DFT results

| formula | symmetry | case | functional | calculated band gap [eV] | expt. |
|---|---|---|---|---|---|
| OsGaAl | I4mm, #107 | - | HSE03 | 0.6 | - |
| NbMoSeTe3 | P3m1, #156 | (0001) plane strained biaxially by -3% | HSE | 0.0 | - |
| MnCr2Se4 | P-1, #2 | (001) plane strained biaxially by -2% | HSE | 1.0 | - |
| SnHgSe2 | P63mc, #186 | - | rVV10 | 0.4 | - |
| Hf3GeO8 | C2/m | - | r²SCAN | 3.0 | - |
| HgZn4S3Te2 | Imm2, #44 | - | DD-r²SCANH | 1.4 | - |
| Cu3Au-type TiPt3 | - | uniaxially strained by -1% along [111] | HSE | 0.0 | - |
| NiGeO3 | R-3, #148 | - | PBEsol+DMFT | 4.6 | - |
| ZrTiV4 | F-43m, #216 | - | HSE | 0.0 | - |
| LiBa4CuC2O10 | I-42m, #121 | uniaxially strained by +1.5% along [100] | HSE | 2.8 | - |
| LaLi4Ag2 | I4/mmm, #139 | - | HSE | 0.0 | - |
| Hf2TiNbGe2 | P-4m2 | - | HSE | 0.0 | - |
| MgYIr2In2 | P-3m1, #164 | - | BLYP | 0.0 | - |
| rhombohedral perovskite potassium niobium oxide | - | - | mBEEF | 3.3 | - |
| InAu2AsS4 | P1, #1 | under 4 GPa | HSE | 1.0 | - |
| La6LuScO2 | Fm-3m, #225 | (001) plane strained biaxially by +0.5% | WC | 0.0 | - |
| magnesium tin nitride | I-42d, #122 | - | HSE | 2.2 | MgSnN2 (alloy, Fm-3m): band gap 2.3 eV |
| La2Ru4ZnSi3 | P-4m2, #115 | - | HSE | 0.0 | - |
| Rh3Ag2Sb | P-3m1 | - | HSE12s+SOC | 0.0 | - |
| Ag2InGaS4 | I-4, #82 | - | HSE | 1.8 | - |
| TiNb2WN4 | Pmm2 | - | HSE | 0.0 | - |
| Li2CaMgBr4Cl2 | P1, #1 | uniaxially strained by -1% along [010] | HSE | 5.9 | - |
| CaCuIn2 | Cmcm, #63 | under 1 GPa | HSE | 0.0 | - |
| Rh2InSn3 | Fmm2 | - | GGA-PBEsol | 0.0 | - |